Calculations on Ta<sub>2</sub>W<sub>3</sub>CN<sub>4</sub> [P3m1] with DFT-HSE06 yield a computed energy gap of 0.00 eV.
With DFT-HSE06, we obtain for Ca<sub>3</sub>CdO<sub>4</sub> [Pm-3m] a computed energy gap of 2.62 eV.
Calculations on Hf<sub>3</sub>Rh<sub>6</sub>Zn<sub>2</sub>Ga [Immm] with TM yield a computed energy gap of 0.00 eV.
Calculations on K2TlAsCl6 [R3] (+0.8% biaxial strain in the (11-20) plane) with DFT-HSE06 (remark: doubtful: the cells may differ in a second way, such as a distortion that only some of them made, so their differences needn't come from the stated change) yield a computed energy gap of 3.18 eV.
With RS-DDH, we obtain for YAlO<sub>2</sub>S [P4mm] a computed energy gap of 5.30 eV.
With DFT-HSE06, we obtain for Al<sub>6</sub>Si<sub>5</sub> [R-3c] (-0.8% biaxial strain in the (0001) plane) a computed energy gap of 0.91 eV.
Calculations on HfAgNiAl [P6<sub>3</sub>mc] (on the lattice of HfPdNiAl) with DFT-HSE06 yield a computed energy gap of 0.00 eV.
Calculations on RbCs<sub>2</sub>As [Fm-3m] with DFT-HSE06 yield a computed energy gap of 0.84 eV.
Calculations on Mg<sub>2</sub>CdO<sub>3</sub> [C2/c] (on the lattice of Mg2ZnO3) with HSEsol yield a computed energy gap of 3.63 eV.
With DFT-HSE06, we obtain for AuGeSb [P2<sub>1</sub>3] (on the lattice of AuSnSb) a computed energy gap of 0.00 eV.
In experiments on CdTe (P63mc), the band gap is 1.47 eV (film, UV-Vis absorption). Calculations on wurtzite CdTe (+1.5% biaxial strain in the (11-20) plane, other dimensions held) with PBEsol0 yield a computed energy gap of 1.73 eV.
Calculations on ScAl<sub>2</sub>N<sub>3</sub> [I-4m2] (-0.75% uniaxial strain along [100]) with DFT-HSE06 yield a computed energy gap of 3.60 eV.